DFT results

SiC in P3m1, no. 156, +1.5% biaxial strain in the (10-10) plane | PBE+D3(BJ) | orientationally averaged effective hole mass (harmonic average): 0.592 m₀; vs experimental value: unstrained SiC (α, P63mc): hole mass 1 m_e (weighted average)
Ti2ZrHfO8 in C222, no. 21 | PBEsol | longest Zr bond length in the first coordination shell: 2.162 Å
PbGeSi in Imma, no. 74 | PET-OMat-S (machine-learned potential) | G_H: 16.26 GPa | isotropic Young's modulus in the Voigt–Reuss–Hill (VRH) scheme: 43.66 GPa
CaNi2Ga9 in P6/mmm | PBE | largest local magnetic moment (spin contribution): 0.000 μ_B
MgTi in Pm-3m, no. 221 | PBEsol | volumetric mass density: 3.263 g/cm³ | mean nearest-neighbor separation: 2.879 Å | length of lattice vector a: 3.324 Å | shortest interatomic distance involving Ti: 2.879 Å
Nb2CN in P4/nmm, no. 129, -0.8% uniaxial strain along [001] | r2SCAN | cell volume per atom: 10.9 Å^3/atom
TiZrHf2O8 in P-4m2, no. 115, at 3 GPa | PBE | dilatation ΔV/V: -1.752 %
Zn6S5Se in P3m1, no. 156, -3% biaxial strain in the (0001) plane, other dimensions held | Stillinger-Weber (force field) | energy relative to the unstrained structure: 25.75 meV/atom | mean in-plane stress σ_∥ (positive = tensile): -8.206 GPa
SnCd2MgO4 in Amm2, no. 38, -1% uniaxial strain along [010] | r2SCAN+D3(BJ) | length of lattice vector a: 3.728 Å | b lattice parameter: 6.824 Å | lattice constant c: 9.282 Å | volumetric mass density: 6.074 g/cm³ | mean nearest-neighbor separation: 2.046 Å | distance from magnesium to the closest atom in its first coordination shell: 1.941 Å
Ag in Fm-3m | PBEsol | density of electronic states g(E) within roughly 0.2 eV on either side of the Fermi level: 0.263 states/eV per atom | avg. Fermi velocity v_F: 14.18 10⁵ m/s | G_H: 34.86 GPa | isotropic Young's modulus in the Voigt–Reuss–Hill (VRH) scheme: 95.30 GPa | elastic modulus C11: 144.1 GPa | elastic modulus C12: 107.1 GPa; vs experimental value: shear modulus 30.3 GPa (293 K, isotropic aggregate), Young's modulus 75 GPa (annealed), C11 122 GPa (fcc), C12 93.4 GPa (single crystal, 293 K)
GaInNAs in P3m1 | PBEsol | formation energy: -0.11 eV per atom
Ta2O5 in Pmmn, no. 59, +0.75% biaxial strain in the (001) plane | PBEsol | cell volume per atom: 13.9 Å^3/atom; vs experimental value: unstrained Ta2O5 (Pmmm): volume 12.73 Å³/atom (diffraction)
TaYSe2Te2 in P-6m2, no. 187 | LDA | density of electronic states g(E) within roughly 0.2 eV on either side of the Fermi level: 0.920 states/eV per atom
SnCuAg2 in Pmm2, no. 25, -1.6% biaxial strain in the (001) plane | PBEsol | density of electronic states g(E) within roughly 0.2 eV on either side of the Fermi level: 0.281 states/eV per atom | mean in-plane stress σ_∥ (positive = tensile): -1.688 GPa
CdMgTe2 in P3m1, no. 156 | PBEsol | CBM effective mass: 0.11 m₀
GaS in P63/mmc, no. 194 | LDA | formation energy: -0.52 eV per atom; vs experimental value: GaS (hexagonal, P63/mmc): formation enthalpy -209.2 kJ/mol, or -1.084 eV/atom (298 K)